{"formula": "Ag₂HgSnSSe₃", "sg": "Cm, monoclinic", "xc": "PBEsol", "isotropic shear modulus μ (Hill approximation) [GPa]": 13.85, "Hill Young's modulus E_H [GPa]": 38.28, "polycrystalline Poisson's ratio ν (Hill average)": 0.382, "v_L (polycrystal) [km/s]": 3.387, "transverse sound velocity v_t of the polycrystalline aggregate [km/s]": 1.481, "elastic Debye temperature θ_D [K]": 167.2}
{"formula": "TaO", "sg": "R-3m", "case": "on the lattice of VO", "xc": "LDA+SOC", "lowest optical-branch frequency at the BZ center (negative for an imaginary mode) [cm^-1]": 474.1}
{"formula": "Ca₂CuAuN", "sg": "P4/mmm, tetragonal", "xc": "HSE06", "bulk elastic modulus [GPa]": 72}
{"formula": "MgYAu₂", "sg": "Fm-3m, cubic", "xc": "PET-OMAD-S (machine-learned potential)", "v_L (polycrystal) [km/s]": 3.402, "transverse sound velocity v_t of the polycrystalline aggregate [km/s]": 1.482, "elastic Debye temperature θ_D [K]": 183.7}
{"formula": "Zr₂Nb₄C₃", "sg": "P-3m1, trigonal", "case": "on the lattice of Ti2Nb4C3", "xc": "r2SCAN+SOC", "density of states within about 0.2 eV of the Fermi energy [states/eV per atom]": 0.643}
{"formula": "MgTiAg₄", "sg": "Cmmm, orthorhombic", "xc": "rMS-RPBEl", "remark": "doubtful: it includes the strain energy of another functional's geometry", "formation enthalpy [eV/atom]": -0.12}
{"formula": "Hf₃BN₂", "sg": "Immm, orthorhombic", "case": "-2.25% biaxial strain in the (001) plane", "xc": "WC", "density of states within about 0.2 eV of the Fermi energy [states/eV per atom]": 0.252}
{"formula": "rhombohedral boron nitride", "case": "at 4.5 GPa", "xc": "r2SCAN+rVV10", "relative change in volume ΔV/V_0 [%]": -7.746}
{"formula": "Sc₂N", "sg": "P6₃mc, hexagonal", "case": "+2.4% biaxial strain in the (11-20) plane", "xc": "HSE06", "remark": "without LO-TO splitting", "highest-frequency Γ mode without LO–TO splitting [cm^-1]": 457}
{"formula": "Mg₂BN₂Cl", "sg": "C2/c, monoclinic", "xc": "r2SCAN", "lowest optical-branch frequency at the BZ center (negative for an imaginary mode) [cm^-1]": 66.54, "ε_∞ (isotropic average)": 3.173, "directionally averaged long-wavelength refractive index": 1.781}
{"formula": "TiWSi", "sg": "P4/nmm, tetragonal", "case": "on the lattice of TiVSi", "xc": "PBEsol", "remark": "without LO-TO splitting", "highest-frequency Γ mode without LO–TO splitting [cm^-1]": 432}
{"formula": "GaAl₅Sb₃As₃", "sg": "P3m1, trigonal", "xc": "mBEEF", "electron effective mass m* [m0]": 0.09}
{"formula": "MnZnO₂", "sg": "P-4m2, tetragonal", "xc": "HISS", "remark": "doubtful", "calculated band-gap energy [eV]": 1.82}
{"formula": "BaAu₂", "sg": "P6/mmm, hexagonal", "xc": "PBEsol", "volume per atom [A^3/atom]": 27.2, "observed": "volume = 27.44 Å³/atom (diffraction)"}
{"formula": "ZrSe₂Br₂", "sg": "C2/m, monoclinic", "case": "-3.6% biaxial strain in the (001) plane, other dimensions held", "xc": "HSE06+D3", "average nearest-neighbor distance [angstrom]": 2.529, "distance from zirconium to the closest atom in its first coordination shell [angstrom]": 2.676, "maximum distance from Zr to its first-shell neighbors [angstrom]": 2.776}
{"formula": "Sr2MgBN3", "sg": "P4/mmm", "xc": "PBEsol", "bulk elastic modulus [GPa]": 79}
{"formula": "D022 MoNi₃", "xc": "MACE-MPA-0 (machine-learned potential)", "formation enthalpy [eV/atom]": -0.07}
{"formula": "L12 FePt₃", "case": "+1.6% biaxial strain in the (001) plane", "xc": "MEAM (force field)", "remark": "not the ground state; without LO-TO splitting", "highest-frequency Γ mode without LO–TO splitting [cm^-1]": 212}
{"formula": "LuVN₂", "sg": "P6₃/mmc, hexagonal", "xc": "HSE06", "remark": "doubtful: the gap is so narrow that the bands may be inverted", "m_h* (harmonic average over directions) [m0]": 0.222}
{"formula": "CaCdCu4O6", "sg": "Pmm2", "case": "-3% biaxial strain in the (100) plane", "xc": "r2SCAN", "volume per atom [A^3/atom]": 11.5}
{"formula": "Ca2Co2BSi", "sg": "Immm", "case": "-3% biaxial strain in the (100) plane", "xc": "r2SCAN", "unit-cell parameter a [angstrom]": 4.003, "b-axis lattice constant [angstrom]": 5.836, "cell length c [angstrom]": 8.782, "ρ [g/cc]": 3.836, "average nearest-neighbor distance [angstrom]": 2.150, "distance from boron to the closest atom in its first coordination shell [angstrom]": 1.777}
{"formula": "FePtNi", "sg": "I4mm", "case": "+2.4% biaxial strain in the (110) plane", "xc": "PET-OMat-S (machine-learned potential)", "volume per atom [A^3/atom]": 13.1}
{"formula": "Ga₂GeS", "sg": "R-3m, rhombohedral", "xc": "HSE06", "formation enthalpy [eV/atom]": -0.07}
{"formula": "ordered GeS₀.₂Se₀.₄Te₀.₄", "sg": "R-3m, rhombohedral", "xc": "PBEsol", "bulk elastic modulus [GPa]": 63}
{"formula": "AgAuS", "sg": "P2₁/m, monoclinic", "xc": "r2SCAN+D3(BJ)", "unit-cell parameter a [angstrom]": 4.085, "b-axis lattice constant [angstrom]": 5.957, "cell length c [angstrom]": 5.746, "ρ [g/cc]": 8.518, "average nearest-neighbor distance [angstrom]": 2.400, "conventional unit cell angle β [degrees]": 110.0, "observed": "AgAuS (petrovskaite): density = 9.44 g/cm³ (X-ray density)"}
{"formula": "Pb₃Zr₂HfO₉", "sg": "P3m1, trigonal", "xc": "SevenNet-0+D3(BJ) (machine-learned potential)", "formation enthalpy [eV/atom]": -2.57}
{"formula": "La₃Zn₂Al", "sg": "P4/mmm, tetragonal", "xc": "SevenNet-l3i5 (machine-learned potential)", "bulk elastic modulus [GPa]": 47}
{"formula": "chalcopyrite silver indium telluride", "case": "at 2 GPa", "xc": "r2SCAN", "remark": "without LO-TO splitting", "highest-frequency Γ mode without LO–TO splitting [cm^-1]": 175, "observed": "AgInTe2 (I-42d) at ambient pressure: highest zone-centre phonon = 168 cm⁻¹ (far-infrared reflectivity)"}
{"formula": "In₇PAs₆", "sg": "R3m, rhombohedral", "case": "+1% uniaxial strain along [11-20]", "xc": "r2SCAN", "unit-cell parameter a [angstrom]": 4.299, "cell length c [angstrom]": 73.56, "ρ [g/cc]": 5.398, "average nearest-neighbor distance [angstrom]": 2.626, "distance from indium to the closest atom in its first coordination shell [angstrom]": 2.565, "maximum distance from In to its first-shell neighbors [angstrom]": 2.646}
{"formula": "δ-AuSn", "sg": "P63/mmc", "case": "+1% uniaxial strain along [1-100]", "xc": "r2SCAN+D3(BJ)", "calculated band-gap energy [eV]": 0.00, "observed": "unstrained AuSn (B8_1, P63/mmc): band gap = 0 eV (a metal, no gap)"}
{"formula": "Cs₂LiAlCl₆", "sg": "Fm-3m, cubic", "xc": "r2SCAN+D4", "static ε_r": 18.9}
{"formula": "Cu₂ScAlO₄", "sg": "R-3m, rhombohedral", "case": "1 + 1 superlattice", "xc": "r2SCAN", "average κ_L at 300 K [W/mK]": 18.10, "phonon thermal conductivity perpendicular to the c-axis at 300 K [W/mK]": 15.52, "lattice thermal conductivity κ_L along c at 300 K [W/mK]": 23.26, "orientation-averaged phonon thermal conductivity at 300 K for isotopically pure material [W/mK]": 18.35}